First-principles data

Formula & Symmetry & System & expt. & Theory & Remark & Volume [A^3/atom] \\
\hline
WMoTe4 & P-6m2 & +0.8% uniaxial strain along [1-100] & - & vdW-DF-cx & - & 25.2 \\
Sb$_4$S$_3$Te$_3$ & #12 & - & - & optB86b-vdW & - & 29.1 \\
copper stannate & #148 & - & - & MACE-MPA-0 (machine-learned potential) & - & 11.7 \\
In$_2$TeSe & #160 & - & - & LDA & - & 31.0 \\
SnNi$_2$Hf$_2$ & #127 & uniaxial [001] strain of +1% & - & SevenNet-0 (machine-learned potential) & - & 17.0 \\
Sn2PtS3Se3 & Cm & +2.4% biaxial strain in the (001) plane & - & optB88-vdW & - & 24.0 \\
cesium silver antimony chloride double perovskite & #225 & - & volume = 30.32 Å³/atom (213 K, diffraction) & PBE & - & 31.8 \\
Sr2Sn2O5Te & I422 & at 2 GPa & - & PBEsol & doubtful & 16.1 \\